Compound	Symmetry	System	Method	Remark	Ionization energy [eV]	experimental value
rhombohedral Mg₃IrO₆(112̄0)	#148	top layer O, then Mg, from the bulk band edges	HSE06	-	7.32	-
orthorhombic BiMg₂O₂(PO₄)	#63	(010)-oriented surface, top layer 2 O, then P, from the bulk band edges	r2SCAN	-	8.48	-
vacancy-ordered double perovskite cesium hexachloroplatinate(111)	#225	top layer Cs, then 3 Cl, from the bulk band edges	r2SCAN+rVV10	-	6.73	-
tetragonal BaHo₂PdO₅(101)	#127	top layer Ho, then O, from the bulk band edges	HSE06	4f levels left out	4.87	-
cubic Ba₆ZrS₈(100)	#225	top layer Ba₂ZrS₄, then S, from the bulk band edges	r2SCAN+rVV10	-	4.99	-
rhombohedral tin diselenide(011̄8)	#166	top layer Se (out of SnSe₂), then SnSe (out of SnSe₂) and SnSe₂, from the bulk band edges	HSE06	-	6.81	-
parakeldyshite (Na₂ZrSi₂O₇)	-	(011)-oriented surface, top layer Na, then O, from the bulk band edges	r2SCAN	-	6.38	-
thortveitite-type manganese pyrophosphate(010)	#12	top layer Mn, then 2 O, from the bulk band edges	r2SCAN+U	-	5.77	-
tetragonal lanthanum silver oxysulfide(101)	#129	top layer S, then AgO, from the bulk band edges	HSE06	-	5.82	-
orthorhombic BaSrTa₂O₇(001)	#71	top layer Ba, then 2 O, from the bulk band edges	HSE06	-	5.19	-
cubic manganese gallate(100)	#227	top layer a half layer of Mn, then 2 O, from the bulk band edges	r2SCAN+U	-	5.44	-
orthorhombic YBO₂Se(130)	#36	top layer Se, then O, from the bulk band edges	HSE06	-	6.59	-
orthorhombic Mg₃CdO₄(100)	#31	top layer O, then 2 Mg, from the bulk band edges	HSE06	-	6.90	-
monoclinic AgBi₃S₅(001)	#12	top layer a half layer of Ag, then S, from the bulk band edges	HSE06	-	5.23	-
scheelite lanthanum niobate(112)	-	top layer O, then 2 O, from the bulk band edges	HSE06	-	8.09	-
tetragonal MgCd₂ZnTe₄(001)	#82	top layer a half layer of CdZn, then 2 Te, from the bulk band edges	r2SCAN+rVV10	-	5.89	-
monoclinic Bi₄CoAl₇O₁₈(001)	#3	top layer Bi (out of BiAl), then 2 O, Al (out of BiAl), O, O and Al₂O, from the bulk band edges	HSE06	-	6.28	-
orthorhombic TcP₃(011)	#62	top layer P, then TcP₂, from the bulk band edges	r2SCAN	-	4.89	-
double perovskite Sr₂GdRuO₆(001)	-	top layer 2 O, then GdRu, from the bulk band edges	r2SCAN	-	4.76	-
MoTe2	P-6m2	(0001) surface, ending in Te over Mo, from the bulk band edges	HSE06	-	5.18	MoTe2 (P63/mmc): ionisation energy = 4.9 eV ((0001) face, photoemission)
trigonal LaPdSbO₆(101̄2)	#163	top layer 2 O, then 2 O and PdSb, from the bulk band edges	r2SCAN	-	6.98	-
Rb2Gd4Cu4S9	C2/m	(100) surface, ending in half a plane of S over Rb, from the bulk band edges	r2SCAN	-	4.03	-
cation-ordered orthorhombic zinc titanium nitride(100)	-	top layer ZnTiN₂, then ZnTiN₂, from the bulk band edges	HSE06	-	5.25	-
Ag2AlAsSe4	I-4	(110) surface, ending in Se over AgAs, from the bulk band edges	r2SCAN+rVV10	-	5.40	-
trigonal Y₆MnSi₂S₁₄(101̄0)	#143	top layer S, then S and Y, from the bulk band edges	HSE06	-	6.20	-
Li2MnSiO4	Pmn21	(010) surface, ending in Li2O2 over MnSiO, from the bulk band edges	r2SCAN+U	-	5.32	-
cubic Sr₆ZrO₈(210)	#225	top layer O, then Sr₂ZrO₂, from the bulk band edges	r2SCAN	-	4.89	-
C14H18O12S2Zn	P-1	(021) surface, ending in O over 3 H, from the bulk band edges	HSE06	-	6.92	-
monoclinic BaPdF₅(100)	#15	top layer F, then F and BaPdF, from the bulk band edges	r2SCAN	-	7.84	-
chromatite (calcium chromate)	-	(100)-oriented surface, top layer O, then CaCrO₂, from the bulk band edges	r2SCAN	-	7.90	-
In3AlAs4	P-43m	(210) surface, ending in As over 2 In, from the bulk band edges	r2SCAN+rVV10	-	4.79	-
rock-salt cadmium sulfide(100)	-	top layer CdS, then CdS, from the bulk band edges	HSE06	-	5.78	CdS (P63mc): ionisation energy = 7.26 eV (photoemission)